DFT results

compound & symmetry & case & experiment & theory & calculated band-gap energy [eV] \\
\hline
α-NaVO3 & C2/c & - & band gap 3.1 eV (powder, 295 K, diffuse reflectance) & rSCAN & 3.47 \\
TaAsCl & - & ultrathin sheet, uniaxially strained by +1.6% along a shortest lattice vector & - & PBE & 0.00 \\